First-principles data

At the r2SCAN level, PdPt (I4_1/amd) shows an average volume per atom of 15.1 Å³/atom.
At the r2SCAN level, Sr8Pd5Au (I-4) shows an average volume per atom of 29.8 Å³/atom.
According to r²SCAN+rVV10, C14H14Br2N4Pb (P2/c) has an average volume per atom of 13.1 Å³/atom.
According to r2SCAN, SrCuPuSe4 (P2_1/m) has an average volume per atom of 24.5 Å³/atom.
At the r2SCAN level, Sr28In11 (Imm2) shows an average volume per atom of 41.4 Å³/atom. Experimentally, it has a volume of 41.14 Å³/atom (diffraction).
At the r2SCAN level, BaV2TeO8 (C2/m) shows an average volume per atom of 16.5 Å³/atom. Experimentally, BaV2TeO8 (P21/c) has a volume of 15.06 Å³/atom (293 K, diffraction).
At the r2SCAN level, RbK2AlF6 (P21/c) shows an average volume per atom of 16.4 Å³/atom.
According to r²SCAN+rVV10, Pr5C2Br8 (P-1) has an average volume per atom of 30.6 Å³/atom.
At the r2SCAN level, GdFe4Al8 (I4/mmm) shows an average volume per atom of 14.7 Å³/atom.
At the r²SCAN+rVV10 level, C2H6P2S6 (P2_1/c) shows an average volume per atom of 15.7 Å³/atom.
At the r2SCAN level, Ca4GeP4 (P42/nmc) shows an average volume per atom of 23.7 Å³/atom.
At the r2SCAN level, V3Sn (Cmcm) shows an average volume per atom of 15.5 Å³/atom. Experimentally, V3Sn (Pm-3n) has a volume of 14.99 Å³/atom (diffraction).
At the r2SCAN level, Hf2Ta2Rh (I4/mmm) shows an average volume per atom of 18.3 Å³/atom.
According to r2SCAN, Ra2RuF8 (C2/m) has an average volume per atom of 19.3 Å³/atom.
At the r2SCAN level, Ta6CrMn5 (Cmmm) shows an average volume per atom of 14.2 Å³/atom.
According to r²SCAN+rVV10, K3YNp2Te6 (C2/m) has an average volume per atom of 36.2 Å³/atom.